GaAlNP [Pmm2] (-2% biaxial strain in the (001) plane) was studied in SevenNet-l3i5 (machine-learned potential), where its volume equals 15.0 Å³/atom.
CuPt-type GaInP2 (biaxially strained by +1.5% in the (0001) plane) was studied in MACE-MPA-0+D3(BJ) (machine-learned potential), where its volume equals 23.6 Å³/atom.
Within DFT-PBE, SnGeO4 [Cmmm] (+1.6% uniaxial strain along [100]) is found to have a volume of 11.3 Å³/atom.
Within MS2, wurtzite AlN [P63mc] is found to have a volume of 10.4 Å³/atom. As measured, it has a volume of 10.43 Å³/atom (diffraction).